compound  space group  case  theory  calculated band gap [eV]  experiment
Nowotny–Juza LiZnAs  -  -  HSEsol  1.53  band gap = 1.51 eV
cubic CsI(001) surface  #225  11.5 Å film  DFT (PBE)  3.85  bulk CsI (Pm-3m): band gap = 6.2 eV
C49 TiSi2  Cmcm  (001) surface, 7.1 Å film  rSCAN  0.00  bulk TiSi2 (C49, Cmcm): band gap = 0 eV (metallic, no gap)
tetragonal LiBGeO$_{4}$(100) surface  #82  9.0 Å film  DFT (r2SCAN)  4.12  -
orthorhombic WSSe  #44  nanosheet, 2 layers  PBE+D3(BJ)  1.26  WSSe (P3m1): optical gap = 1.89 eV (film, 1 layer, 4 K, reflectance contrast and photoluminescence)
Zn2HfSnO6  R3  -  TASK  4.36  -
rhombohedral NaLiTa$_{2}$O$_{6}$  #146  -  DFT (r2SCAN)  3.82  -
In2AsP  P-4m2  -  hybrid DFT (HSE06)  0.68  -